Calculations on CuLuO2 in R-3m (+1% equibiaxial strain in (10-10)) with BLYP yield a volume per atom of 15.7 Å³ per atom. Calculations on 2H-Se2W with DFT-LDA yield a theoretical VBM–CBM gap of 0.84 eV. Measurements on it find a band gap of 1.2 eV (indirect). With rev-vdW-DF2, we obtain for NbSe8Ta3 in R-3m a density of electronic states g(E) within roughly 0.4 eV on either side of the Fermi level of 0.514 states/eV per atom. With PBEsol+D3(BJ), we obtain for normal spinel Al2MgO4 a mean electronic dielectric constant ε∞ of 3.076, a n∞ (orientational average) of 1.754 and a birefringence (ne − no) of 0.000. Experimentally, it has an electronic permittivity of 2.96 (square of refractive index) and a refractive index of 1.714 (at 589 nm). Calculations on PdSnY in P-62m with SevenNet-l3i5 (machine-learned potential) yield a volume per atom of 22.1 Å³ per atom. With GFN1-xTB (tight binding), we obtain for ZrS3 in P21/m (+1.5% uniaxial strain along [010]) (remark: doubtful: it relaxed to a cell whose proportions differ from the given one's by over 8%) a theoretical VBM–CBM gap of 1.05 eV. Experiment gives unstrained ZrS3 (monoclinic, P21/m) an optical gap of 2.17 eV (single crystal, optical transmission). Calculations on BeCd4Te5 in R3m (uniaxial strain ∥ [0001]: +1%) with MACE-MPA-0 (machine-learned potential) yield a strain energy of 0.618 meV per atom and a uniaxial stress (+ tensile, − compressive) of 0.592 GPa. With PBEsol+D3(BJ), we obtain for CdCu4O6Sr in Pmm2 a density of electronic states g(E) within roughly 0.4 eV on either side of the Fermi level of 0.296 states/eV per atom.